When Ag9Ti4C3 (0001) [P-3m1] is calculated with r²SCAN, the surface energy is 0.91 J/m2.
We ran HSE06 on Cu2GaAlO4 [P-3m1] and found that its computed band gap is 2.87 eV. Experimentally, CuAl0.5Ga0.5O2 (alloy, R-3m) has a band gap of 2.84 eV (optical absorption).
We ran r²SCAN on Ga2Ca2NaN2F [Cmcm] and found that its net moment is 0.00 μB/atom.
When LiIn2Pb [P4/mmm] is calculated with r²SCAN, the energy of formation is -0.17 eV/atom.